{"compound": "Cu3Au-type Au3Li", "method": "PBEsol", "formation energy [eV per atom]": -0.4}
{"compound": "ZrNb2Mo3N6", "space_group": "P3m1", "method": "PET-OMAD-S (machine-learned potential)", "formation energy [eV per atom]": -0.9}
{"compound": "4H-SiC", "system": "started as P63mc (form 2)", "method": "PBE", "remark": "doubtful: it includes the strain energy of another functional's geometry", "formation energy [eV per atom]": -0.2, "expt.": "formation enthalpy = -66.6 kJ/mol (4H)"}
{"compound": "vacancy-ordered double perovskite K2TiCl6", "space_group": "Fm-3m", "method": "r2SCAN", "remark": "doubtful: it includes the strain energy of another functional's geometry", "formation energy [eV per atom]": -2.1, "expt.": "formation enthalpy = -1761 kJ/mol (powder, 298.15 K, National Bureau of Standards evaluation of thermochemical measurements)"}
{"compound": "Hf4AlN3", "space_group": "P63/mmc", "method": "PBE", "formation energy [eV per atom]": -1.4}
{"compound": "rock-salt HfN", "space_group": "Fm-3m", "method": "LDA", "formation energy [eV per atom]": -2.2, "expt.": "formation enthalpy = -88.2 kcal/mol (B1, 298 K)"}
{"compound": "PtCuAl2", "space_group": "P4/mmm", "method": "SevenNet-0 (machine-learned potential)", "formation energy [eV per atom]": -0.6}
{"compound": "B4NAsSb2", "space_group": "R3m", "method": "PBE", "remark": "doubtful: it includes the strain energy of another functional's geometry", "formation energy [eV per atom]": 0.6}